According to r2SCAN, Sn4Ge3 (C2/m) has a volume of 25.3 Å^3/atom.
At the EAM (force field) level, PdNi3 (Cmmm) shows a shear modulus (VRH average) of 62.02 GPa, a Hill Young's modulus EH of 164.3 GPa, a Hill-averaged Poisson ratio of 0.325, a polycrystalline P-wave velocity of 4.958 km/s, a polycrystalline transverse sound velocity of 2.525 km/s and an elastic Debye temperature θD of 367.4 K.
According to PET-OMAD-S (machine-learned potential), Au4BN2Cl (P4/mmm) has a volume of 15.4 Å^3/atom.
According to LDA, a sheet of In6Se5S has an E_vac − E_VBM of 6.03 eV.
According to rigid-ion Morse (force field), Mg4MnO5 (R-3m) has a lowest zone-centre optic mode frequency (negative when imaginary) of 116.7 cm-1.
At the PBE level, MnFeB8 (P2/m) (-3% [001] uniaxial strain) shows a distance from iron to the furthest atom in its first coordination sphere of 2.259 Å and an avg. transverse strain εT of 0.545 %.
Experiment gives unstrained NiWO4 (wolframite, P2/c) a band gap of 2.97 eV. At the PBEsol+U level, monoclinic nickel tungstate (+1.5% [001] uniaxial strain) shows a calculated bandgap of 2.38 eV.
According to PBE, Mo2GeSi3 (Amm2) (-0.8% uniaxial strain along [100]) has a calculated bandgap of 0.00 eV.
At the PBE+rVV10L level, ordered W0.5Mo0.5Al5 (P312) ([11-20]–[1-100] shear strain: +2.25%) shows a calculated bandgap of 0.00 eV.
At the LDA level, Li2N2S3O3 (C2) shows a unit-cell parameter a of 9.207 Å, a unit-cell edge length b of 5.114 Å, a lattice parameter c of 6.200 Å, a mass density of 2.459 g/cm³, a mean NN distance of 1.530 Å and a conventional unit-cell parameter β of 120.6 deg.
At the revPBE+D3 level, Cu2BiS3 (P21/c) (remark: doubtful: it includes the strain energy of another functional's geometry) shows a heat of formation of -0.27 eV per atom.
According to HSE06@PBE, SiC7 (P-43m) (+2% biaxial strain in the (001) plane, other dimensions held) has a calculated bandgap of 3.34 eV.
Measurements on unstrained BaTiO3 (Pm-3m) find a band gap of 3.41 eV (thermal gap from high-temperature equilibrium conductivity (above 600 C), conductivity minimum vs PO2). At the PBE level, cubic perovskite barium titanate (-2.4% [111] uniaxial strain) shows a calculated direct band gap of 1.796 eV.
At the PBEsol level, PbZrO3 (lead zirconate) (P4mm) shows a lowest zone-centre optic mode frequency (negative when imaginary) of -57.09 cm-1.
According to PBEsol, SbGaNP (Pm) (+1.5% [001] uniaxial strain) has a density of electronic states g(E) within roughly 0.2 eV on either side of the Fermi level of 0.116 states/eV per atom, a strain energy per atom of 0.685 meV/atom and a uniaxial stress (+ tensile, − compressive) of 0.784 GPa.
At the r2SCAN level, ZrSnO4 (C2) (+0.5% equibiaxial strain in (001)) shows a volume of 24.9 Å^3/atom.
According to PBE+D3(BJ), trigonal tellurium (P3121) (-1% equibiaxial strain in (0001)) has a lowest zone-centre optic mode frequency (negative when imaginary) of 79.58 cm-1.
According to HSE06@PBE, a sheet of GaS (gallium(II) sulfide) has an electron affinity χ of 3.49 eV.
According to PBEsol+SOC, a sheet of MoSSe (remark: doubtful) has an E_vac − E_VBM of 5.23 eV.
According to PBE+D3(BJ), GaB5N5P (Cm) has a mass density of 2.601 g/cm³, a mean NN distance of 1.523 Å, a unit-cell parameter a of 13.16 Å, a unit-cell edge length b of 2.499 Å, a lattice parameter c of 9.900 Å and a conventional unit-cell parameter β of 118.2 deg.
At the PET-OMat-S (machine-learned potential) level, PbSnSeTe (R3m) (-1.2% equibiaxial strain in (0001)) (remark: without LO-TO splitting) shows a highest phonon wavenumber at q = 0 (without LO–TO splitting) of 131 cm-1.
According to SevenNet-l3i5 (machine-learned potential), ordered Rb0.5K0.5MgF3 (P4/mmm) has a heat of formation of -3.31 eV per atom.
At the PBE level, WO3 (tungsten trioxide) (P-421m) (8 GPa) (remark: doubtful: it includes the strain energy of another functional's geometry) shows an enthalpy difference with respect to the P4/ncc structure of 33.30 meV/atom.
At the MACE-MPA-0 (machine-learned potential) level, ordered Ta0.5Nb0.5Ir (P4/mmm) shows a lowest zone-centre optic mode frequency (negative when imaginary) of 74.83 cm-1.
According to SevenNet-l3i5 (machine-learned potential), ordered Rb0.5K0.5NbO3 (P4/mmm) (+1.6% [001] uniaxial strain) has a strain energy per atom of 3.560 meV/atom and a uniaxial stress (+ tensile, − compressive) of 5.148 GPa.
At the PBE level, HfPtSi (F-43m) shows a hole effective mass mh* harmonically averaged over directions of 0.416 mₑ, a shear modulus (VRH average) of 65.80 GPa, a Hill Young's modulus EH of 174.0 GPa, a second-order elastic constant C11 of 227.6 GPa and a second-order elastic constant C12 of 130.7 GPa.
As measured, LuH2 (Fm-3m) has a highest zone-centre phonon of 1200 cm⁻¹ (powder, Raman spectroscopy). According to PBE, cubic lutetium dihydride (remark: without LO-TO splitting) has a highest phonon wavenumber at q = 0 (without LO–TO splitting) of 1181 cm-1.
At the r2SCAN level, SnBi (I-4m2) (+2.4% equibiaxial strain in (100)) (remark: without LO-TO splitting) shows a highest phonon wavenumber at q = 0 (without LO–TO splitting) of 84 cm-1.
In the lab, CoSi (P213) shows a highest zone-centre phonon of 420 cm⁻¹ (single crystal, infrared reflectivity). At the PET-OMat-S (machine-learned potential) level, FeSi-type cobalt monosilicide (remark: without LO-TO splitting) shows a highest phonon wavenumber at q = 0 (without LO–TO splitting) of 427 cm-1.
At the PBEsol level, a sheet of WMoTe4 shows a heat of formation of -0.17 eV per atom.
According to PBE+D3(BJ), Bi5Sb3Se12 (Pm) ([100]–[010] shear strain: +1.8%) (remark: doubtful: the k-points may have missed a band edge, or a crossing of bands) has a CBM effective mass of 0.60 mₑ.
According to CHGNet 0.3.0 (machine-learned potential), TiVCN (P4/mmm) (+2% [001] uniaxial strain) has a strain energy per atom of 2.277 meV/atom and a uniaxial stress (+ tensile, − compressive) of 3.751 GPa.